Calculated properties

| formula | symmetry | system | functional | result | measured |
|---|---|---|---|---|---|
| MgVO3 | Cmcm, no. 63 | Zn_V defect, 8.33% Zn doping | DFT (r2SCAN) | lattice constant a 5.238 Å; lattice constant b 10.15 Å; lattice constant c 5.218 Å; mean distance from the doped site to its nearest neighbour 1.751 Å; change in volume per atom 0.104 % | - |
| ZrTi2N | Cmmm, no. 65 | - | DFT (r2SCAN) | lattice constant a 4.663 Å; lattice constant b 8.490 Å; lattice constant c 3.058 Å | - |
| Pt5Se8Te2 | P-1, no. 2 | Sb_Se defect (site 1 of 4), 1 in every 16 substituted | r²SCAN+D3(BJ) | lattice constant a 3.822 Å; lattice constant b 8.364 Å; lattice constant c 10.96 Å; mean distance from the doped site to its 3 nearest neighbours 2.642 Å; change in volume per atom -0.414 % | - |
| Sr2AlGeP | P2_1/m, no. 11 | As_Ge defect, 1 in every 8 substituted | DFT (r2SCAN) | lattice constant a 7.534 Å; lattice constant b 4.247 Å; lattice constant c 9.412 Å; mean distance from the doped site to its 2 nearest neighbours 2.535 Å; change in volume per atom -0.190 % | - |
| Sc6SbAs3S2 | P-1 | - | DFT (r2SCAN) | lattice constant a 3.860 Å; lattice constant b 7.759 Å; lattice constant c 8.625 Å | - |
| ZrTiSn2Se8 | P3m1, no. 156 | Pb_Sn defect (site 2 of 2), 1 in every 6 substituted | r²SCAN+D3(BJ) | lattice constant a 3.765 Å; lattice constant c 24.62 Å; mean distance from the doped site to its 6 nearest neighbours 2.776 Å; change in volume per atom 0.499 % | - |
| CuAl2-type Fe2B | - | - | DFT-PBEsol | lattice constant a 5.008 Å; lattice constant c 4.179 Å | a = 5.109, c = 4.249 Å |
| InAl6P4As3 | R3m, no. 160 | S_P defect (site 3 of 4), 1 in every 12 substituted | DFT (r2SCAN) | lattice constant a 3.976 Å; lattice constant c 68.18 Å; mean distance from the doped site to its 4 nearest neighbours 2.522 Å; change in volume per atom -0.024 % | - |
| Fe3Co4NiB4 | Amm2, no. 38 | - | DFT (r2SCAN) | lattice constant a 7.038 Å; lattice constant b 4.158 Å; lattice constant c 7.226 Å | - |
| Pb2SeS | P4/nmm, no. 129 | - | DFT (r2SCAN) | lattice constant a 4.308 Å; lattice constant c 12.13 Å | - |
| SrB2F8 | C2/m, No. 12 | B-site Zn, 1 in 8 | DFT (r2SCAN) | lattice constant a 12.04 Å; lattice constant b 4.953 Å; lattice constant c 4.697 Å; mean distance from the doped site to its 4 nearest neighbours 1.841 Å; change in volume per atom 4.348 % | - |
| TiTa2V3C3 | P3m1 | N substituting for C (site 2 of 3), 16.7% N | DFT (r2SCAN) | lattice constant a 2.989 Å; lattice constant c 14.11 Å; mean distance from the doped site to its 6 nearest neighbours 2.087 Å; change in volume per atom -0.543 % | - |
| HfCo2 | Fd-3m, no. 227 | Ni_Co defect, 1 in every 16 substituted | DFT-PBEsol | lattice constant a 6.766 Å; mean distance from the doped site to its 6 nearest neighbours 2.402 Å; change in volume per atom 0.405 % | - |
| YHfNi | P4/nmm, no. 129 | - | DFT (r2SCAN) | lattice constant a 4.494 Å; lattice constant c 6.385 Å; density 8.398 g/cm³; mean distance to the nearest neighbour 2.612 Å; shortest distance between two atoms 2.570 Å | - |
| Zr2N | P-3m1, no. 164 | - | DFT (r2SCAN) | lattice constant a 3.290 Å; density 6.621 g/cm³; mean distance to the nearest neighbour 2.280 Å; mean distance from Zr to its 3 nearest neighbours 2.280 Å | - |
| Hf4ZrSe10 | C2/m | - | r²SCAN+D3(BJ) | lattice constant a 6.508 Å; lattice constant b 18.79 Å; lattice constant c 6.202 Å | - |
| CdHgTe2 | Pm, no. 6 | - | DFT (r2SCAN) | lattice constant a 8.043 Å; lattice constant b 4.646 Å; lattice constant c 11.36 Å | - |
| Pd4GeSi3 | Pm, no. 6 | - | DFT (r2SCAN) | lattice constant a 5.650 Å; lattice constant b 3.455 Å; lattice constant c 6.191 Å | - |
| K3TaNb2O9 | Pm | Ba substituting for K (site 3 of 3), 1 in 6 | DFT (r2SCAN) | lattice constant a 4.009 Å; lattice constant b 4.009 Å; lattice constant c 12.07 Å; mean distance from the doped site to its 12 nearest neighbours 2.827 Å; change in volume per atom 0.254 % | - |
| Ti5Ni7 | P-3m1, no. 164 | Al_Ni defect (12-fold site), 1 in every 21 substituted | DFT (r2SCAN) | lattice constant a 4.798 Å; lattice constant c 7.755 Å; mean distance from the doped site to its 12 nearest neighbours 2.642 Å; change in volume per atom 1.115 % | - |
| SrIr4Ga2Ge4 | I-42m, no. 121 | - | DFT (r2SCAN) | lattice constant a 6.685 Å; lattice constant c 8.932 Å; density 10.70 g/cm³; mean distance to the nearest neighbour 2.495 Å; shortest distance between two atoms 2.370 Å | - |
| YB6 | Pm-3m, no. 221 | - | DFT-PBEsol | lattice constant a 4.076 Å | a = 4.07 Å (D2_1 (CaB6 type)) |
| RbZn2BO3Br2 | R32, no. 155 | - | hybrid DFT (HSE06) | lattice constant a 4.994 Å; lattice constant c 29.81 Å | a = 4.982, c = 29.2 Å (single crystal, 293 K, single-crystal X-ray diffraction) |
| PtTa2S4Se2 | - | 2D form | DFT (r2SCAN) | lattice constant a 3.329 Å; lattice constant b 18.53 Å; height between the outermost atoms 3.504 Å | - |